SevenNet-0 (machine-learned potential) predicts that AgBaCu (space group Amm2, no. 38) has an atomic volume of 28 A^3/atom.
MACE-MPA-0 (machine-learned potential) gives MnP-type IrSi an atomic volume of 14 A^3/atom. In experiments on it, the volume is 13.99 Å³/atom (diffraction).
rev-vdW-DF2 predicts that Rb4AuICl2 (space group P2/m) has an atomic volume of 41 A^3/atom.
MACE-MPA-0 (machine-learned potential) gives antiperovskite Ba₃OSn an atomic volume of 33 A^3/atom. In experiments on it, the volume is 32.34 Å³/atom (diffraction).
SevenNet-0 (machine-learned potential) predicts that Mo₅Sc (space group C2/m, no. 12) (ε_biax = -0.75% in the (001) plane) has an atomic volume of 17 A^3/atom.
HSE gives ordered SnS₀.₂Se₀.₈ (space group I4/mmm, no. 139) an atomic volume of 27 A^3/atom.
HSE12s gives Pt2Co4AlGa5 (space group I4/mmm) an atomic volume of 12 A^3/atom.
HISS predicts that NaAlSe2 (space group C2/c) has an atomic volume of 25 A^3/atom.
PET-OMAD-S (machine-learned potential) predicts that AlCuTe₂ (space group I4̄2d, no. 122) (P = 1 GPa) has an atomic volume of 27 A^3/atom.
MACE-MPA-0 (machine-learned potential) predicts that GeIrLa (space group P6₃/mmc, no. 194) has an atomic volume of 23 A^3/atom.
optB88-vdW gives WC-type NNb an atomic volume of 11 A^3/atom. Experiment gives it a volume of 10.44 Å³/atom (diffraction).
GGA-PBEsol predicts that ordered Cd₀.₂₅Zn₀.₇₅Se (space group P3m1, no. 156) has an atomic volume of 24 A^3/atom.
MS-PBEl gives Al₂AuZr (space group P4/mmm, no. 123) an atomic volume of 17 A^3/atom.
HSE predicts that BePb₂Te₅Zn₂ (space group R3m, no. 160) has an atomic volume of 33 A^3/atom.
HSE gives GaSb (ε_biax = +1% in the (001) plane) an atomic volume of 29 A^3/atom.
SevenNet-l3i5 (machine-learned potential) gives CoFe₂ (space group P3̄m1, no. 164) an atomic volume of 12 A^3/atom.